DFT results

When a two-dimensional crystal of orthorhombic GeS (space group No. 62) (3 layers) is calculated with DFT-PBE, the electron affinity (EA) is 3.51 eV. Experiment gives GeS (Pnma) an electron affinity of 4.11 eV (photoemission ionisation energy minus band gap).

When 15R-ZnS(11-20) (space group No. 160) (3.8 Å film) is calculated with DFT-PBEsol, the electron affinity (EA) is 3.17 eV. When ZnS (cubic, F-43m) is measured, the electron affinity is 3.9 eV (298 K).

When the (11-20) surface of KGdO2 (space group R-3m) (3.5 Å film) is calculated with DFT-PBEsol, the electron affinity (EA) is 1.41 eV.

We ran DFT-PBE on hexagonal CaCdAsBr(11-20) (space group No. 187) (9.6 Å film) and found that its electron affinity (EA) is 2.99 eV.

When the (001) surface of diamond cubic Si (space group Fd-3m) (16.3 Å film, hydrogen-capped) is calculated with DFT-r2SCAN, the electron affinity (EA) is 3.90 eV.

When a two-dimensional crystal of As is calculated with DFT-r2SCAN (remark: doubtful: the cell's symmetry or starting geometry may have kept it from a lower structure), the electron affinity (EA) is 3.82 eV.

When a sheet of Ge2NI (space group Pmn21) (2 layers) is calculated with DFT-PBE, the electron affinity (EA) is 4.13 eV.

When a two-dimensional crystal of 1T-HfS2 (space group No. 164) (2 layers) is calculated with r2SCAN+D3(BJ), the electron affinity (EA) is 5.09 eV.

When matlockite-type PbFBr(100) (4.1 Å film) is calculated with AM05 (remark: doubtful), the electron affinity (EA) is 4.22 eV.

We ran r2SCAN+D3(BJ) on the Te_Cl defect in a sheet of ScCl3 (1 in 24) (remark: doubtful) and found that its electron affinity (EA) is 5.62 eV.

When hexagonal MgCd2Se3(10-10) (space group No. 186) (11.3 Å film) is calculated with DFT-PBE, the electron affinity (EA) is 4.37 eV.

We ran DFT-PBEsol on AlSb(110) (19.6 Å film) and found that its electron affinity (EA) is 4.29 eV. As measured, it has an electron affinity of 3.6 eV ((110) face, photoelectric threshold minus the band gap).

We ran PBE+D3 on a two-dimensional crystal of monoclinic ordered In0.5Ga0.5Te (space group No. 6) (1 layer) and found that its electron affinity (EA) is 3.90 eV.

When orthorhombic Si3CGe2(100) (space group No. 44) (9.0 Å film) is calculated with DFT-PBE, the electron affinity (EA) is 4.78 eV.

When antifluorite Mg2Ge(111) (3.7 Å film) is calculated with HSE06@PBE, the electron affinity (EA) is 2.68 eV.

When alpha-GeTe(11-20) (16.9 Å film) is calculated with DFT-r2SCAN, the electron affinity (EA) is 4.10 eV. In the lab, GeTe (R3m) shows an electron affinity of 4.2 eV (2e+20 carriers per cm³, from Al-Al2O3-GeTe junction, tunnelling).

We ran DFT (LDA) on a two-dimensional crystal of rhombohedral MnBi2Te4 (space group No. 166) (2 layers) and found that its electron affinity (EA) is 4.24 eV.

We ran DFT-PBEsol on NaCl-type SnSe(001) (12.0 Å film) and found that its electron affinity (EA) is 3.78 eV. Experiment gives SnSe (orthorhombic (GeS-type, Pnma)) an electron affinity of 4.03 eV ((100) face, photoemission plus optical absorption).

When tetragonal LaCuOSe(100) (space group No. 129) (4.0 Å film) is calculated with DFT-PBEsol, the electron affinity (EA) is 2.90 eV.

We ran WC on the (010) surface of beta-TaNO (space group P21/c) (7.6 Å film) and found that its electron affinity (EA) is 2.54 eV.

We ran DFT-HSE06 on orthorhombic Al3PAsSb(010) (space group No. 44) (8.2 Å film) and found that its electron affinity (EA) is 4.00 eV.

We ran DFT-PBE on rhombohedral ordered Cd0.5Mg0.5O(10-10) (space group No. 166) (5.4 Å film) and found that its electron affinity (EA) is 3.84 eV.

When double perovskite Ba2YNbO6(110) (11.9 Å film) is calculated with HSE06@PBE, the electron affinity (EA) is 2.43 eV.

When monoclinic ordered BeCd0.5Zn0.5Te1.5Se0.5(010) (space group No. 8) (6.2 Å film) is calculated with HSE06@PBE, the electron affinity (EA) is 3.63 eV.